Computed values

Ba₂Ti₅O₉ in Pmm2 by r²SCAN+U -> magnetic moment 0.00 μB per atom
Fe(H₂PO₂)₃ (ferric hypophosphite) in R3̄ by r²SCAN+rVV10 -> magnetic moment 0.00 μB per atom
LiSrNiF6 in P-31c by r²SCAN+U -> magnetic moment 0.00 μB per atom
Ca₃Co₂O₆ in C2/c by r²SCAN+U -> magnetic moment 0.00 μB per atom [expt.: Ca3Co2O6 (Ca3Co2O6-type chain structure, R-3c): saturation moment per atom 0.4364 μB (magnetization)]
WMoF6 in R-3 by r²SCAN+U -> magnetic moment 0.00 μB per atom
GdCuOSe in P4/nmm by r²SCAN -> magnetic moment 0.00 μB per atom
anti-CdCl2-type diyttrium carbide by r²SCAN+rVV10 -> magnetic moment 0.10 μB per atom
TlYbS₂ in R3̄m by r²SCAN -> magnetic moment 0.00 μB per atom